RhCuTe4 [P2/m] (-0.8% uniaxial strain along [100]) was studied in r²SCAN+D3(BJ), where its volume per atom equals 24.6 Å^3/atom.
ordered Rb0.5K0.5AuSe [Amm2, no. 38] was studied in MACE-MPA-0 (machine-learned potential), where its volume per atom equals 33.8 Å^3/atom.
Within r²SCAN+rVV10, Mo2 O8 W1 [P-3m1, no. 164] is found to have a volume per atom of 15.1 Å^3/atom.
Within LDA, vanadium diarsenide [C2/m, no. 12] is found to have a volume per atom of 15.3 Å^3/atom.
Within PET-MAD-S 1.6 (machine-learned potential), Cl6 Cs2 Sn1 Sr1 [Fm-3m, no. 225] is found to have a volume per atom of 35.6 Å^3/atom.
Within r²SCAN+D4, Cs4 Cu1 K1 O2 Se1 [P4/mmm, no. 123] is found to have a volume per atom of 34.1 Å^3/atom.
Within PBEsol, ordered InP0.5As0.5 [R3m, no. 160] (+2% biaxial strain in the (0001) plane) is found to have a volume per atom of 27.5 Å^3/atom.
Within HSE06, C2 Co4 Cu1 Fe1 Sc2 [I4/mmm, no. 139] (remark: doubtful: the cells may be in different spin or electronic states, so their differences needn't come from the stated change) is found to have a volume per atom of 10.9 Å^3/atom.
Pb1 Rh10 Sn1 [C2/m, no. 12] was studied in PET-OMAD-S (machine-learned potential), where its volume per atom equals 14.6 Å^3/atom.
Within HSE06, ordered Ga0.4Al0.6P0.2Sb0.8 [R3m, no. 160] is found to have a volume per atom of 27.3 Å^3/atom.
Co1 Hf1 Zn1 [Cmcm, no. 63] (+0.75% uniaxial strain along [100]) was studied in r2SCAN, where its volume per atom equals 14.8 Å^3/atom.
Within PET-OMAD-S (machine-learned potential), Ga2 N1 P1 [P4/mmm, no. 123] is found to have a volume per atom of 13.2 Å^3/atom.
Within PET-OMAD-S (machine-learned potential), Rb2NaCaF6 [Fm-3m] (at 3 GPa) is found to have a volume per atom of 16.2 Å^3/atom.
Within r2SCAN, Al5C3N [P63mc] (-1.5% biaxial strain in the (10-10) plane) is found to have a volume per atom of 11.0 Å^3/atom. As measured, unstrained Al5C3N (P63mc) has a volume of 11.22 Å³/atom (diffraction).
Within PBEsol, S4 Si1 Zn2 [Fd-3m, no. 227] is found to have a volume per atom of 17.5 Å^3/atom.
Within PET-OMat-S+D3(BJ) (machine-learned potential), ordered Ga0.75Al0.25P0.25As0.75 [P3m1, no. 156] (+1% biaxial strain in the (0001) plane) is found to have a volume per atom of 22.6 Å^3/atom.
Mg3PCl3 [Pm] was studied in PBEsol, where its volume per atom equals 27.2 Å^3/atom.
Within MACE-MPA-0+D3(BJ) (machine-learned potential), AgHfPO5 [C2/c] is found to have a volume per atom of 13.3 Å^3/atom.
Within PET-OMAD-S+D3(BJ) (machine-learned potential), MgHgS2 [R3m] (at 4 GPa) is found to have a volume per atom of 21.8 Å^3/atom.
Within rMS-RPBEl, WAlO4 [Cmmm] (-1.5% uniaxial strain along [001]) is found to have a volume per atom of 10.1 Å^3/atom. Measurements on unstrained WAlO4 (C2/m) find a volume of 9.78 Å³/atom (diffraction).
Within PBEsol, Cu1 La2 [I4/mcm, no. 140] is found to have a volume per atom of 26.5 Å^3/atom.
C1 Ge1 Pb8 [R3m, no. 160] was studied in vdW-DF3-opt2, where its volume per atom equals 35.4 Å^3/atom.
Within r2SCAN, Ba2 Pd1 Sr3 [Immm, no. 71] is found to have a volume per atom of 51.1 Å^3/atom.
Within r2SCAN, Ti2 W1 [P-3m1, no. 164] is found to have a volume per atom of 16.3 Å^3/atom.
Ir1 Rh7 [Fm-3m, no. 225] was studied in HSE06, where its volume per atom equals 13.5 Å^3/atom.
B1 P2 Ti6 [P-62m, no. 189] was studied in r2SCAN, where its volume per atom equals 14.0 Å^3/atom.
Within r2SCAN, C4 Nb3 Ti1 [Pm-3m, no. 221] is found to have a volume per atom of 11.0 Å^3/atom.
Within PET-OMat-S+D3(BJ) (machine-learned potential), Rb2PdH6 [Fm-3m] (-0.8% uniaxial strain along [110]) is found to have a volume per atom of 16.5 Å^3/atom.
GeSi3 [P2/m] (-1% biaxial strain in the (010) plane) was studied in GFN1-xTB (tight binding), where its volume per atom equals 22.3 Å^3/atom.
N2 V1 W1 [P-62m, no. 189] was studied in PET-OMAD-S (machine-learned potential), where its volume per atom equals 9.3 Å^3/atom.
lanthanum dititanate [C2/m, no. 12] was studied in LDA, where its volume per atom equals 15.8 Å^3/atom. In the lab, La2Ti2O7 (P21) shows a volume of 12.65 Å³/atom (diffraction).
Within r2SCAN, Al1 Ga2 N2 P1 [Cm, no. 8] is found to have a volume per atom of 13.6 Å^3/atom.